compound & space group & theory & cell volume per atom [A^3/atom] & experiment \\
\hline
rhombohedral Al12 Mg16 S1 & No. 160 & r²SCAN & 19.7 & - \\
orthorhombic Ba3 S5 V1 & No. 62 & r²SCAN+rVV10 & 27.4 & - \\
hexagonal La1 Ni3 Si2 & No. 194 & r²SCAN & 15.4 & - \\
RuIrSi2 & Cm & r²SCAN & 12.9 & - \\
tetragonal Cu1 Ni6 W1 & No. 123 & r²SCAN & 11.1 & - \\
cubic Al1 Co1 Nb1 Ni1 & No. 216 & r²SCAN & 13.2 & - \\
orthorhombic Co6 Mn1 Ti5 & No. 65 & r²SCAN & 13.1 & - \\
cubic Al1 Mn2 V1 & No. 225 & r²SCAN & 13.9 & - \\
orthorhombic Cd1 Mg1 O4 Pb1 & No. 74 & r²SCAN & 13.4 & - \\
monoclinic Cu3 Ir1 La6 O16 Sr2 & No. 12 & r²SCAN & 13.7 & - \\
triclinic Al1 Cl5 Hg1 & No. 2 & r²SCAN+rVV10 & 28.1 & - \\
PtAgZn4 & C2/m & r²SCAN & 14.6 & - \\
orthorhombic Cu3 Y1 Zn2 & No. 65 & r²SCAN & 15.3 & - \\
rhombohedral Cl6 Cs4 Sn1 & No. 167 & r²SCAN+rVV10 & 36.6 & - \\
Sc4Rh3Ga & P4/mmm & r²SCAN & 17.1 & - \\
trigonal Mo2 S4 Se2 V1 & No. 156 & r²SCAN+rVV10 & 19.3 & - \\
hexagonal P1 Rb1 Zn1 & No. 187 & r²SCAN+rVV10 & 25.6 & - \\
cubic Cu1 Mg23 Y6 & No. 225 & r²SCAN & 24.4 & - \\
Rb2NaMnBr6 & Fm-3m & r²SCAN+U+rVV10 & 30.9 & - \\
triclinic Co1 Np3 O12 Tl2 & No. 2 & r²SCAN+U & 17.7 & - \\
orthorhombic Li1 Pu2 S3 & No. 71 & r²SCAN & 22.5 & - \\
triclinic C₁₆H₁₅N₃S₂ & No. 2 & r²SCAN+rVV10 & 10.1 & - \\
Ca2LaGeS4Cl3 & Cmc21 & r²SCAN & 23.6 & - \\
monoclinic Li3 Mg2 O6 Ru1 & No. 12 & r²SCAN & 9.1 & - \\
LaGe5 & Immm & r²SCAN & 21.2 & - \\
trigonal Br6 Hf1 Li2 & No. 162 & r²SCAN+rVV10 & 26.4 & - \\
CeEuN2 & R-3m & r²SCAN & 16.4 & - \\
monoclinic Ge1 Hg1 Se1 & No. 12 & r²SCAN+rVV10 & 26.8 & - \\
K2CN4O5 & P21/c & r²SCAN & 13.8 & - \\
MnCoGa2 & I4/mmm & r²SCAN & 13.1 & MnCoGa2 (Fm-3m): volume 12.47 Å³/atom (diffraction) \\
orthorhombic Hf6 Mg1 Rh5 & No. 71 & r²SCAN & 17.8 & - \\
monoclinic Ce2 Na3 S6 Th1 & No. 12 & r²SCAN & 24.6 & - \\